DFT results

PET-MAD-S 1.6 (machine-learned potential) predicts that NbSiC2 (space group P63mc) has a C44 of 66.31 GPa.

HSE06 predicts that Sc₈AlInN₁₀ (space group R-3m) (at 3 GPa) has a calculated band gap of 1.15 eV.

mBJ gives ZrTiS₄ (space group Cmmm) a calculated band gap of 0.35 eV.

PET-MAD-S 1.6 (machine-learned potential) gives GaAl₃N₄ (space group P3m1) a formation energy per atom of -1.40 eV/atom.

WC gives a two-dimensional structure of Cr₃Se₄ a magnetic moment of 1.43 Bohr magnetons per atom.

HSE06 gives CdMgSSe (space group P3m1) (ε_[1-100] = +0.5%, uniaxial) a calculated band gap of 2.16 eV.

r2SCAN predicts that HfNb₂CrC₄ (space group R3m) has a formation energy per atom of -0.62 eV/atom.

GW (G₀W₀@PBE) predicts that ScInGa₂O₆ (space group R3) (+1.5% isotropic strain within the (0001) plane) has a calculated band gap of 4.14 eV.

rev-vdW-DF2 gives PbZnO₂ (space group Pmma) (fixed SnZnO₂ cell) a calculated band gap of 0.49 eV.

PBE predicts that zinc-blende CdS (space group F-43m) has a Hill-averaged shear modulus GH of 17.77 GPa, a Young's modulus E in the Hill approximation of 48.04 GPa, an energy relative to wurtzite of 1.19 meV per atom, a Hill-averaged Poisson ratio of 0.352 and an isotropic aggregate VP of 4.100 km s⁻¹. As measured, CdS (P63mc) has a shear modulus of 15 GPa and a Poisson's ratio of 0.364 (isotropic average of measured elastic constants). As measured, CdS (hexagonal, P63mc) has a Young's modulus of 42 GPa (polycrystal, 293 K). As measured, CdS (hexagonal, point group 6mm, P63mc) has a longitudinal speed of sound of 4500 m/s, or 4.5 km/s (single crystal, extensional mode).

PBE+D3(BJ) predicts that Al₄SeS₃ (space group P3m1) has an average volume per atom of 22.2 A^3/atom.

HSE06@PBE predicts that InGa₂P₃ (space group I-4m2) has a calculated band gap of 2.02 eV.

r2SCAN gives Ge₂TiSiN₄ (space group I-4) a density of states N(E) averaged over approximately EF ± 0.2 eV of 0.117 states/eV per atom.

AM05 predicts that CdMn₂SnO₆ (space group R3) has a magnetic moment of 0.80 Bohr magnetons per atom.

LDA predicts that TiSiC2 (space group R3m) (remark: doubtful: it includes the strain energy of another functional's geometry) has a formation energy per atom of -0.08 eV/atom.

PBEsol gives Co₃Al₂GeO₈ (space group Imm2) (ε_[100] = -2.25%, uniaxial) a largest local spin magnetic moment μ_spin of 2.193 μ_B, an E_strained − E_unstrained of 3.002 meV per atom and an axial stress under uniaxial loading (tensile positive) of -4.639 GPa.